Calculated properties

When AlPO4 (P3121) is measured, the volume is 12.89 Å³/atom (diffraction). According to DFT (r2SCAN), alpha-quartz-type aluminum phosphate has a V/N of 13 Å³/atom.
According to derived from DFT (r2SCAN), Ba1 Cs1 F22 H6 N1 Si2 (space group P1, triclinic) has an Eg (r2SCAN starting point of G0W0) of 4.72 eV.
At the DFT (r2SCAN) level, Mg3 Mo1 N4 (space group P1, triclinic) shows a computed minimum direct band gap of 1.80 eV.
According to r2SCAN+rVV10, Bi1 Nb2 O7 (space group P1, triclinic) has an E_form of -2.3 eV per atom.
According to DFT (r2SCAN), Cr3 Si5 Zr2 (space group P1, triclinic) has a largest atomic magnetic moment of 3.22 Bohr magnetons, a spontaneous magnetization of 0.00 T and a magnitude of the spin polarisation of the Fermi-level density of states of 0.00 %.
According to r2SCAN+U, Ca1 Cu3 Ni2 O12 W2 (space group Pn3̄, cubic) has a shear modulus G of 95 GPa and a Young's modulus of 244 GPa.
At the r2SCAN+U level, FeSc3O6 (space group Pcca) shows a V/N of 12 Å³/atom.
At the hybrid DFT (HSE06) level, PbBiOF3 (space group P4/nmm) shows a computed minimum direct band gap of 4.61 eV.
At the DFT (r2SCAN) level, LiCaP (space group P63/mmc) shows a net magnetic moment μ of 0.0 Bohr magnetons per atom.
At the r2SCAN+U level, Fe2 Li2 Mg1 O5 (space group R3̄m, rhombohedral) shows an E_form of -2.0 eV per atom.
According to DFT (r2SCAN), C1 Mo4 Ta1 (space group P4mm, tetragonal) has a V/N of 14 Å³/atom.
At the DFT (r2SCAN) level, Er1 Fe4 P2 (space group P4₂/mnm, tetragonal) (remark: 4f moments left out) shows a net magnetic moment μ of 1.5 Bohr magnetons per atom.
According to DFT (r2SCAN), Cr1 Mo1 N2 (space group Pmn2₁, orthorhombic) has a V/N of 9 Å³/atom.
According to DFT (r2SCAN), the (102) chalcopyrite BeSiAs₂ surface has an E_surf of 1.1 J m⁻².
At the r2SCAN+U level, Fe1 O3 V1 (space group R32, rhombohedral) shows an E_form of -2.1 eV per atom.
According to DFT (r2SCAN), the (01-12) surface of InCrF6 (space group R-3) has an E_surf of 0.8 J m⁻².